We ran PBEsol on Cd5Se2Te3 (R3m, no. 160) (lattice parameters set to Hg5Se2Te3 values) and found that its average distance from each atom to its closest neighbor is 2.721 Å and its mean Cd-site bond distance (CN = 4) is 2.761 Å.
When chalcopyrite copper gallium diselenide (2 GPa) is calculated with PET-OMat-S (machine-learned potential) (remark: without LO-TO splitting), the maximum zone-center phonon frequency (no LO-TO splitting) is 241 1/cm. Measurements on CuGaSe2 (I-42d) at ambient pressure find a highest zone-centre phonon of 257 cm⁻¹ (polarised infrared reflectivity).
When Cd4Zn2Se3Te3 (Cm, no. 8) (-3.6% uniaxial strain parallel to [010]) is calculated with PBE+D3, the calculated energy band gap is 0.30 eV.
We ran PBEsol on mercury thiogallate (C2, no. 5) and found that its mean atomic volume is 22.2 Å3/atom. As measured, HgGa2S4 (I-4) has a volume of 22.21 Å³/atom (diffraction).
We ran PET-OMat-S (machine-learned potential) on Ti2Nb2VN5 (I4mm, no. 107) and found that its Voigt–Reuss–Hill shear modulus is 98.22 GPa, its E_Hill is 263.0 GPa, its c11 is 468.4 GPa, its c12 is 232.9 GPa, its c13 is 142.8 GPa and its c33 is 478.5 GPa.
When LiCuCl2 (P4/mmm, no. 123) is calculated with PBE (remark: without LO-TO splitting), the maximum zone-center phonon frequency (no LO-TO splitting) is 208 1/cm.
We ran LDA on Sb2O3 (Fd-3m) (+1% biaxial strain in the (001) plane) and found that its electron band mass is 0.80 m_0.
We ran GFN1-xTB (tight binding) on InGaAl2P4 (P-42m) (-1.2% uniaxial strain along [001]) and found that its elastic strain energy is 0.604 meV atom⁻¹ and its uniaxial tensile stress (negative in compression) is -0.685 GPa.
When ZrVS4 (P-6m2, no. 187) (biaxial ε_∥ = -1%, (0001) plane) is calculated with HSE03, the calculated energy band gap is 0.00 eV.
We ran PBEsol on SnSi2Ge3 (Cm, no. 8) and found that its density of states within about 0.4 eV of the Fermi energy is 0.088 states/eV per atom and its E_rel (reference: Cm ordering, 44% unlike pairs) is 4.302 meV atom⁻¹.
When B2 NiMn is calculated with revPBE, the net magnetization is 2.24 Bohr magnetons per atom.
When Ga2AlAs3 (P3m1, no. 156) (biaxial ε_∥ = -2.25%, (0001) plane) is calculated with rSCAN, the directionally averaged hole effective mass (harmonic mean) is 0.182 m_0.
We ran SevenNet-l3i5 (machine-learned potential) on Cd2SSe (R3m, no. 160) (biaxial ε_∥ = +0.5%, (0001) plane) and found that its mean atomic volume is 28.2 Å3/atom.
When NiAs-type AlP (P63/mmc) (+1% biaxial strain in the (0001) plane) is calculated with PET-OMat-S (machine-learned potential), the mean atomic volume is 16.4 Å3/atom.
We ran CHGNet 0.3.0 (machine-learned potential) on Cu3TeS3Cl (R3m, no. 160) (biaxial ε_∥ = -0.8%, (10-10) plane) and found that its mean atomic volume is 20.4 Å3/atom. In experiments on unstrained Cu3TeS3Cl (R3m), the volume is 20.34 Å³/atom (293 K, diffraction).
When PtPdNi2 (C2/m, no. 12) (-2% uniaxial strain parallel to [100]) is calculated with PBEsol, the d_max from Pd to its first coordination shell is 2.683 Å and the avg. transverse strain ε_T is 0.593 %.
When rock salt silver chloride (Fm-3m, no. 225) is calculated with PBE, the ΔH_f is -0.48 eV/atom. Measurements on AgCl (Fm-3m) find a formation enthalpy of -127.07 kJ/mol (cerargyrite, 298 K).
We ran CHGNet 0.3.0 (machine-learned potential) on stishovite (silica) (P42/mnm, no. 136) (+1.5% uniaxial strain parallel to [110]) and found that its elastic strain energy is 2.200 meV atom⁻¹ and its uniaxial tensile stress (negative in compression) is 6.437 GPa.
We ran LDA+SOC on 1T-titanium diselenide (biaxial ε_∥ = -3.6%, (0001) plane) and found that its density of states within about 0.2 eV of the Fermi energy is 0.358 states/eV per atom and its mean Fermi velocity ⟨v_F⟩ is 4.856 10⁵ m/s.
When SnGeC14 (P-4m2, no. 115) (4 GPa) is calculated with PBE, the unit cell dimension a is 5.552 Å, the lattice parameter c is 3.930 Å, the theoretical density is 4.928 g/cc, the average distance from each atom to its closest neighbor is 1.665 Å, the shortest center-to-vertex distance in the Sn coordination polyhedron is 1.940 Å and the d_max from Sn to its first coordination shell is 1.940 Å.
When Ta2VC3 (Immm) is calculated with PET-OMAD-S (machine-learned potential), the softest optical mode frequency at q = 0 (negative if unstable) is 49.59 1/cm.
When MoZrN2 (P-6m2) is calculated with LDA (remark: without LO-TO splitting), the maximum zone-center phonon frequency (no LO-TO splitting) is 566 1/cm.
When Al3InN4 (Cmmm, no. 65) is calculated with r²SCANh, the calculated lowest direct bandgap is 4.914 eV.
When a sheet of CrFeBr6 (+1.6% biaxial strain in its plane) is calculated with rSCAN (remark: not the ground state), the EA is 6.04 eV.